Compound	Space group	Case	Functional	Remark	Volume [Å³/atom]	lab value
Mo$_4$W$_5$	I4/mmm	-	optPBE-vdW	-	16	-
Ga$_3$Y$_4$Ag	P4/mmm	-	r2SCAN meta-GGA	-	23	-
TaAl4	R-3m	-	HSE06 hybrid DFT	-	17	-
In$_4$AsBi$_3$	P$\bar{4}$3m	-	rev-vdW-DF2	-	37	-
K3BrCl2F6	C2/m	-	DFT (PBEsol)	-	23	-
Al$_2$Ir	Immm	-	r2SCAN+SOC	-	14	-
TiRe2Mo	Fm-3m	-	optB88-vdW	-	15	-
Mn$_2$GeS$_4$	I$\bar{4}$2m	-	DFT (PBEsol)	-	21	Mn2GeS4 (Pnma): volume 20.55 Å³/atom (diffraction)
VTeSe	P2/m	-	BEEF-vdW	doubtful: it relaxed to a cell whose proportions differ from the given one's by over 8%	24	-
Sn$_2$Rh$_4$VNb	Cmmm	-	optPBE-vdW	not the ground state	16	-
PtAl$_3$	Pm$\bar{3}$m	-	HSE06 hybrid DFT	-	15	-
MgCaBa	I4mm	+2% biaxial strain in the (110) plane	PET-OMat-S (machine-learned potential)	-	43	-
ZnAgAu$_2$	Pm	-	DFT (PBEsol)	-	16	-
TiZrS$_4$	P2/m	-	rVV10	-	21	-
PtCaO$_3$	Cmcm	-	PET-MAD-S 1.6 (machine-learned potential)	-	11	volume 11.40 Å³/atom (diffraction)
Li$_3$H$_2$F	P$\bar{3}$m1	-	vdW-DF-cx	-	8	-
WZrTa$_2$C$_3$	R3m	-	DFT (PBEsol)	-	12	-
CoAsO$_4$	C2/m	-	rVV10	-	11	-
NiCo$_3$Ta$_2$	R$\bar{3}$m	-	SevenNet-l3i5 (machine-learned potential)	-	13	-
Cd$_5$Ba	P6/mmm	-	HSE06 hybrid DFT	-	27	-
LiCa2PSe	P4/mmm	-3% biaxial strain in the (001) plane	LAK	-	25	-
3C-metallic silver	-	+0.8% uniaxial strain along [111]	EAM (force field)	-	17	unstrained Ag (Fm-3m): volume 17.06 Å³/atom (diffraction)
CuAg$_3$	Pm$\bar{3}$m	-	vdW-DF3-opt1	-	16	-
Al$_5$P$_3$As$_2$	I$\bar{4}$m2	-	DFT-LDA	-	21	-
Al$_3$InP$_2$As$_2$	Amm2	+2.4% uniaxial strain along [100]	PET-OMat-S (machine-learned potential)	-	24	-
Al4PAs3	P-4m2	+2% biaxial strain in the (001) plane	PET-MAD-S 1.6+D3(BJ) (machine-learned potential)	-	22	-
BaSi$_2$ (barium silicide)	P6/mmm	-0.5% uniaxial strain along [11-20]	AM05	-	24	unstrained BaSi2 (P6/mmm): volume 26.87 Å³/atom (diffraction)
Y$_2$S$_3$ (diyttrium trisulfide)	C2/c	-	DFT (PBEsol)	-	25	Y2S3 (P21/m): volume 23.57 Å³/atom (293 K, diffraction)
ScBN$_2$	R3m	-	MACE-MPA-0 (machine-learned potential)	-	10	-
Ga$_2$ZnGeN$_4$	I$\bar{4}$2m	+4.5% biaxial strain in the (001) plane	PET-MAD-S 1.6+D3(BJ) (machine-learned potential)	-	12	-
B20 RuGe	P213	+2% uniaxial strain along [111]	PET-OMat-S (machine-learned potential)	-	15	-
NiAs-type BaO	P63/mmc	+2.4% uniaxial strain along [1-100]	HSE06 hybrid DFT	-	21	-